Q: What does DFT (r2SCAN) give for Y2Ga2Ge (C2/m)?
A: The interband ε2 (3 eV) is 14 and the interband ε2 (5 eV) is 9.4.

Task: estimate the r2SCAN+rVV10 result for Fr₃Sb (P6₃/mmc).
Answer: interband ε2 (0.5 eV) 1.3, interband ε2 (0.75 eV) 2.0, interband ε2 (1 eV) 5.0, interband ε2 (1.25 eV) 5.9, interband ε2 (1.5 eV) 3.9 and interband ε2 (2 eV) 5.3

Task: estimate the hybrid DFT (HSE06) result for C₁₄H₁₀S₅ (P-1).
Answer: calculated band gap 3.00 eV

Task: estimate the DFT (r2SCAN) result for 193Ir Mössbauer spectroscopy of Ir₄Ni₂Co₃ (C2/m).
Answer: mean isomer shift against Ir metal 0.61 mm/s

Q: What does DFT (r2SCAN) give for fergusonite NbTbO₄?
A: The volume is 12.4 Å³ per atom.
In experiments on NbTbO4 (C2/c), the volume is 12.99 Å³/atom (296 K, diffraction).

Task: estimate the r2SCAN+rVV10 result for Bi3Te2Cl10 (P-1).
Answer: energy above hull 13 meV/atom, cohesive energy 2.76 eV/atom, density 4.74 g/cm³ and formation energy with spin-orbit coupling -0.960 eV/atom

Q: What does DFT (r2SCAN) give for MnNiAl12 (Amm2)?
A: The plasma frequency is 2.83 eV, the rms Fermi velocity is 3.62 ×10⁵ m/s, the resistivity times mean free path is 24.6 ×10⁻¹⁶ Ω m², the lowest plasma frequency is 2.65 eV, the highest plasma frequency is 3.06 eV and the resistivity times mean free path along best axis is 23.4 ×10⁻¹⁶ Ω m².

Task: estimate the r2SCAN+rVV10 result for C₁₈H₁₂Br₂ (P2₁/c).
Answer: electrons per atom (filled shells, C 2p) 3.1, electrons per atom (filled shells, H 1s) 0.7, band centre from the valence band top (filled shells, H 1s) -5.85 eV, electrons per atom (filled shells, Br 4p) 5.0 and band centre from the valence band top (filled shells, Br 4p) -2.96 eV